BEEF-vdW run on intermetallic Ca6Zn5Sn (space group #71), C_i^0, 24-atom cell, from the pure elements (remark: doubtful: it includes the strain energy of another functional's geometry) finished: ΔE_f = 1.20 eV
r2SCAN run on intermetallic Ca2LaNi (space group #99), (110)-oriented surface, 10.0 Å film finished: specific surface energy = 0.61 J/m^2
PBEsol run on Y4Ir2Pd (space group R-3m) finished: elastic stiffness c33 = 144.5 GPa, elastic stiffness c44 = 51.45 GPa, ν (Hill average) = 0.329, v_L (polycrystal) = 4.180 km s⁻¹, aggregate shear-wave velocity V_S = 2.109 km s⁻¹, θ_D from elastic constants = 250.7 K
r²SCAN+SOC run on MoAlN2 (molybdenum aluminum nitride) (space group #156), (11-20)-oriented surface, 4.5 Å film finished: N(E) within ~0.2 eV of E_F = 0.260 states/eV per atom
PET-MAD-S 1.6 (machine-learned potential) run on K2TeI2Br2 (space group #69) finished: bulk modulus B = 11 GPa
r2SCAN run on ordered AlP0.2Sb0.8 (space group #160) finished: ΔH_f = -0.31 eV atom⁻¹
MACE-MPA-0 (machine-learned potential) run on AlB2-type vanadium diboride, Al_V, 1 in 8 finished: substitutional energy = 2.63 eV
PBEsol run on Ta3Ti3WCo5 (space group Imm2) finished: theoretical band gap E_g = 0.00 eV
r2SCAN run on intermetallic SrCu2Sn (space group #166) finished: ΔH_f = -0.29 eV atom⁻¹
r2SCAN run on LaCo2P2 (lanthanum cobalt phosphide) (space group #129), (100)-oriented surface, 4.0 Å film (remark: doubtful) finished: net spin moment = 0.14 μB/atom
PBEsol run on Sc6Si2C (space group #225), (111)-oriented surface, 20.0 Å film finished: specific surface energy = 1.34 J/m^2
r2SCAN run on FePd8 (space group I4/mmm), (100) surface, 8.2 Å film finished: specific surface energy = 1.86 J/m^2
r²SCAN+rVV10 run on TaOCl2Br (space group C2/m), neutral Br vacancy, 30-atom cell finished: theoretical widest band gap in the vicinity of the Fermi level = 1.834 eV, theoretical E_LUMO − E_HOMO = 0.860 eV
r²SCAN+SOC run on YSeF (space group P63/mmc) finished: theoretical widest band gap in the vicinity of the Fermi level = 2.107 eV, theoretical E_LUMO − E_HOMO = 2.107 eV
PET-OMat-S+D3(BJ) (machine-learned potential) run on Bi2WO6 (bismuth tungstate) (space group #12) finished: volume = 14.1 A^3/atom; vs lab value: volume = 14.40 Å³/atom (diffraction)
HSE06 run on CsSnS3 (space group P-1), (110) surface, 14.4 Å film finished: EA = 2.84 eV
HISS run on Ni (nickel) (space group #166), H_i^0, 27-atom cell (remark: doubtful: the run may have ended in a false, metastable or unconverged electronic or spin state) finished: N(E) within ~0.4 eV of E_F = 0.155 states/eV per atom, degree of spin polarisation around E_F = 7.67 %, total magnetization of the cell = 23.83 μ_B, maximum spin magnetic moment on a single atom = 1.117 μ_B
HSE06 run on CuAu-ordered copper indium sulfide, Re_In, 1 in 8 (remark: doubtful) finished: theoretical widest band gap in the vicinity of the Fermi level = 0.735 eV; vs lab value: undoped CuInS2 (chalcopyrite, I-42d): band gap = 1.53 eV
r²SCAN+D3(BJ) run on NbSeBr3 (space group P2/c), neutral Br vacancy (site 3 of 3), 40-atom cell finished: total magnetization of the cell = 1 μ_B, maximum spin magnetic moment on a single atom = 0.805 μ_B
HSE06 run on PtPdNi2 (space group R3m), (11-20) surface, 6.7 Å film (remark: doubtful: it includes the strain energy of another functional's geometry) finished: specific surface energy = 1.73 J/m^2
BEEF-vdW run on Er (erbium) (space group #194) finished: volume = 36.0 A^3/atom; vs lab value: volume = 30.64 Å³/atom (diffraction)
LDA run on BaAl2S4 (space group P4/nbm), neutral Al vacancy (site 1 of 2), 28-atom cell finished: total magnetization of the cell = 1 μ_B, maximum spin magnetic moment on a single atom = 0.231 μ_B
r2SCAN run on InGaAl2P4 (space group R3m), neutral Al vacancy (site 2 of 2), 32-atom cell, from the pure elements finished: ΔE_f = 5.18 eV
PBEsol run on intermetallic Mn2Fe2Co3 (space group #44) (remark: doubtful) finished: N(E) within ~0.2 eV of E_F = 1.415 states/eV per atom, degree of spin polarisation around E_F = -20.22 %, polycrystalline shear modulus in the Voigt-Reuss-Hill approximation = 142.2 GPa, Hill-averaged Young's modulus = 350.5 GPa, maximum spin magnetic moment on a single atom = 1.581 μ_B, ν (Hill average) = 0.232
r²SCAN+SOC run on intermetallic Ca2Ag5Zn2 (space group #123) finished: N(E) within ~0.4 eV of E_F = 0.366 states/eV per atom
r2SCAN run on MgV2O4 (magnesium vanadium oxide) (space group #156), Sn_V (site 6 of 6), 1 in 12 finished: substitutional energy = 3.36 eV
PET-OMAD-S (machine-learned potential) run on MgIn8 (space group I4/mmm) (remark: doubtful: it relaxed to a cell whose proportions differ from the given one's by over 8%) finished: ΔH_f = -0.02 eV atom⁻¹
HSE06 run on In5PAsSb3 (space group #44), V_Sb^0 (site 1 of 3), 30-atom cell finished: theoretical widest band gap in the vicinity of the Fermi level = 0.426 eV, theoretical E_LUMO − E_HOMO = 0.000 eV
mBEEF run on Fe2O3 (ferric oxide) (space group #167), Ge_Fe, 1 in 16 (remark: doubtful: the cells may be in different spin or electronic states, so their differences needn't come from the stated change) finished: N(E) within ~0.4 eV of E_F = 0.320 states/eV per atom
HSE06 run on BaMg2P2O8 (space group #147), (10-11)-oriented surface, 4.0 Å film finished: theoretical minimum vertical band gap = 5.740 eV
r2SCAN run on ordered Hf0.2Zr0.8C (space group #139), (110)-oriented surface, 4.7 Å film finished: mean distance to the closest neighbouring atom = 2.203 Å, height difference between the highest and lowest nuclei in the film = 2.228 Å, shortest interatomic contact = 2.180 Å
MACE-MPA-0 (machine-learned potential) run on HfUN2 (hafnium uranium nitride) (space group #123) finished: θ_D from elastic constants = 370.7 K